Simulation summary

RPBE gives layered LiCoO2 (R-3m) a volume per atom of 8 Å³/atom. As measured, it has a volume of 8.04 Å³/atom (298 K, diffraction).
r²SCAN predicts that ferroelectric NaNO2 (-0.5% (010) biaxial strain) has a volume per atom of 13 Å³/atom. When unstrained NaNO2 (Imm2) is measured, the volume is 13.83 Å³/atom (diffraction).
PET-MAD-S 1.6+D3(BJ) (machine-learned potential) predicts that rhombohedral BaHgO2 (#166) (-1% (0001) biaxial strain) has a volume per atom of 23 Å³/atom. In experiments on unstrained BaHgO2 (P6322), the volume is 20.59 Å³/atom (diffraction).
rev-vdW-DF2 gives fcc Ir (#225) (2.5 GPa) a volume per atom of 14 Å³/atom. In the lab, Ir (Fm-3m) at ambient pressure shows a volume of 14.15 Å³/atom (diffraction).